Calculated properties

Calculations on CsLuW2O8 (P-3m1) with DFT-r2SCAN yield a bulk modulus of 26 GPa.

With r2SCAN+rVV10, we obtain for cubic NaBi3Se4 (Pm-3m, no. 221) an average volume per atom of 27 A^3/atom.

Calculations on MgAlBO4 (Imma) with DFT-r2SCAN yield a clamped-ion permittivity ε_∞ computed with the r2SCAN functional of 3.16.

With phonons alone in PBEsol, at 300 K, we obtain for CsCl-type ruthenium monosilicide (Pm-3m, no. 221) an electron λ_mfp(300 K) of 44.6 nm.

Calculations on the (131) surface of HfTi5N6 (C2/m) with DFT-r2SCAN yield a WF of 2.6 eV.

Calculations on orthorhombic PtSiS (Pbca, no. 61) with DFT-HSE06 yield a theoretical direct band gap of 2.06 eV and a theoretical band gap including spin-orbit coupling of 1.89 eV.

Calculations on monoclinic Mo7N8 (P2/m, no. 10) with DFT-r2SCAN yield an average volume per atom of 10 A^3/atom.

Experiment gives PbHg3Ti4O12 (Im-3) a band gap of 2.12 eV (cubic A-site-ordered quadruple perovskite, powder, UV-Vis-NIR absorption). With DD-r2SCANH with spin-orbit coupling, we obtain for quadruple perovskite PbHg3Ti4O12 (Im-3, no. 204) a theoretical bandgap energy of 2.9 eV.

Calculations on tetragonal Ca9La6Mg4Ag20Au6Te15 (P4/mmm, no. 123) with DFT-PBEsol yield a formation energy of -0.9 eV atom⁻¹.

Calculations on monoclinic Sn2SiS4 (P2_1/c, no. 14) with r2SCAN+rVV10 yield an average volume per atom of 25 A^3/atom.

With DFT-r2SCAN, we obtain for cubic TiRu2Te (Fm-3m, no. 225) a formation energy of -0.1 eV atom⁻¹.

With the Boltzmann equation for a metal (on r2SCAN's electron-phonon coupling, with PBEsol's spin-orbit correction), we obtain for tetragonal CaZrSb (P4/nmm, no. 129) (spin-orbit: if heavy) a phonon-limited electrical resistivity at 300 K (r2SCAN, including any spin-orbit correction) of 27.46 μΩ-cm, an electron-phonon resistivity at 300 K along the direction of highest conductivity of 18.69 μΩ-cm, a ratio of the largest to the smallest principal resistivity of 23.84, a r2SCAN electron mean free path at 300 K, including any spin-orbit correction of 18.3 nm, a r2SCAN Drude scattering time τ of electrons at 300 K, including any SOC correction of 25.5 fs and a ρ(300 K) for 8 nm × 8 nm wire (r2SCAN, SOC-corrected where applicable) of 41.5 μΩ-cm.

Calculations on hexagonal ordered MoTe1.5Se0.5 (P6_3/mmc, no. 194) (temperature: 900, bands: hse06, carriers: electrons, doping: 19) with perturbation theory (r2SCAN) yield an electronic dielectric constant supplied to AMSET of 14.9.

With r2SCAN, quasi-harmonic to first order, we obtain for hexagonal SrBeSi (P6_3/mmc, no. 194) an α_V/3 at 300 K (r2SCAN) of 11.6 ppm/°C, a linear thermal expansivity α averaged from 300 K to 1000 K using the r2SCAN meta-GGA of 12.8 ppm/°C, an average Grüneisen parameter at 300 K (r2SCAN) of 1.21 and a r2SCAN thermal pressure coefficient at 300 K of 2.00 MPa/K.

Calculations on LiAl4 (I4/m) with DFT-r2SCAN yield a bulk modulus of 71 GPa.

Calculations on orthorhombic lithium indium telluride (LiInTe2) (Pmc2_1, no. 26) with r2SCAN+rVV10 (remark: without LO-TO splitting) yield a maximum zone-center phonon frequency (no LO-TO splitting) of 340 cm^-1.

With DFT-r2SCAN, we obtain for orthorhombic Au2SnSb (Pmmn, no. 59) a bulk modulus of 90 GPa.

Calculations on orthorhombic YSn2 (Cmcm, no. 63) (spin-orbit: if heavy) with the bands' velocities (r2SCAN, with PBEsol's spin-orbit correction) yield a plasma energy ħω_p calculated with r2SCAN, including any SOC shift of 4.90 eV.

With r2SCAN+U with independent particles and r2SCAN+U's gap, where absorption reaches 1 per μm, we obtain for SrLaMoTcO6 (P21) (remark: by direct transitions alone, 0.45 eV above the indirect gap) an optical absorption edge taken at α = 1 μm⁻¹ of 1.24 eV.

With DFT-r2SCAN, we obtain for CaSc4B4ON2 (P3m1) a formation energy of -1.7 eV atom⁻¹.

Calculations on monoclinic HgSb4O11 (C2/c, no. 15) (temperature: 300) with Boltzmann equation in PET-MAD, on a structure that the potential relaxed and DFT didn't yield an average lattice thermal conductivity at 300 K from the Boltzmann transport equation with a machine-learned potential of 5.55 W/m-K, an average isotopically pure lattice thermal conductivity at 300 K (BTE, machine-learning potential) of 5.60 W/m-K, a mean relative phonon linewidth at 300 K (BTE, machine-learning potential) of 1.34 %, a proportion of lattice thermal conductivity due to interband phonon tunnelling at 300 K (Boltzmann transport, machine-learned interatomic potential) of 6.08 %, a relative weight of the four-phonon channel in the scattering of phonons that carry heat, from MLIP-based Boltzmann transport at 300 K of 5.0 % and a thermal-conductivity-weighted median phonon mean free path at 300 K from the BTE with a machine-learning interatomic potential of 22.2 nm.

With DFT-r2SCAN, we obtain for tetragonal KMn2As2 (I4/mmm, no. 139) a maximum magnetic moment on an individual atom of 3.78 μB, a saturation magnetic polarisation J_s of 0.00 T, an abs(P(E_F)) of 0.00 % and a magnetic energy difference ΔE = E_other − E_FM (lowest-energy other order) of -240 meV per magnetic atom.

With Boltzmann equation in PET-MAD, on a structure that the potential relaxed and DFT didn't, we obtain for orthorhombic Zn2AsN3 (Imm2, no. 44) (temperature: 300) an average lattice thermal conductivity at 300 K from the Boltzmann transport equation with a machine-learned potential of 45.83 W/m-K, a largest eigenvalue of the κ_l tensor at 300 K (MLIP + BTE) of 48.55 W/m-K, a lowest principal lattice thermal conductivity (LTC) at 300 K from a phonon BTE calculation with a machine learning potential (MLP) of 44.10 W/m-K, a lattice thermal conductivity anisotropy ratio κ_max/κ_min at 300 K (BTE, machine-learned potential) of 1.10, an average isotopically pure lattice thermal conductivity at 300 K (BTE, machine-learning potential) of 49.16 W/m-K and a mean relative phonon linewidth at 300 K (BTE, machine-learning potential) of 0.75 %.

Calculations on tetragonal MgAl2SiAs4 (I-42m, no. 121) with DFT-HSE06 yield a formation energy of -0.5 eV atom⁻¹.

Calculations on the (10-10) surface of V3AlC2 (P63/mmc) with DFT-r2SCAN yield a WF of 4.3 eV.

With r2SCAN+rVV10, we obtain for monoclinic Sc4Se3S2 (31-2) (C2/m, no. 12) a specific surface energy of 0.7 J m-2.

With DFT-r2SCAN, we obtain for Y2In2Te3Se (R3m) a theoretical density of 5.52 g/cc, a formation energy with respect to competing phases of 47 meV/atom and an atomization energy per atom of 4.04 eV atom⁻¹.

With DFT-r2SCAN, we obtain for the (105) surface plane of tetragonal tantalum disilicide (TaSi2) (I4/mmm, no. 139) a specific surface energy of 2.1 J m-2.

With DFT-r2SCAN, we obtain for orthorhombic V4CrRu (Cmmm, no. 65) a formation energy of -0.2 eV atom⁻¹.

With AMSET without the carriers' screening of phonons (r2SCAN's bands fitted to HSE06's, with spin-orbit coupling), we obtain for cubic ThCoSb (F-43m, no. 216) (temperature: 900, bands: hse06, carriers: holes, doping: 19) an AMSET-predicted Seebeck coefficient α at n_h = 10¹⁹ cm⁻³ and T = 900 K of 590 μV K⁻¹, a maximum p-type power factor at 900 K from AMSET of 63.9 μW/(cm K²), an AMSET best-axis power factor S²σ at optimal hole doping at 900 K of 63.9 μW/(cm K²), a thermoelectric power factor (PF) anisotropy ratio, best/worst axis, with hole doping optimized for the best axis (AMSET, T = 900 K) of 1.0 and a p-type zT_max at 900 K for an assumed κ_lat of 2.39.

Calculations on Y2AlTe2I5 (C2/m) with r2SCAN0 yield a magnetic moment per atom of 0.0 μB per atom.

As measured, VSi2 (P6222) has a work function of 3.2 eV (298 K). Calculations on the (100) surface plane of orthorhombic vanadium disilicide (VSi2) (Fddd, no. 70) with DFT-r2SCAN yield a WF of 4.7 eV.